Simulation summary

With GFN1-xTB (tight binding), we obtain for face-centered cubic platinum a volume of 17.3 Å³/atom. In experiments on it, the volume is 15.09 Å³/atom (diffraction).
Calculations on SSeTe2Zn4 (P-42m) with hybrid DFT (HSE06) yield a computed Eg^dir of 1.952 eV.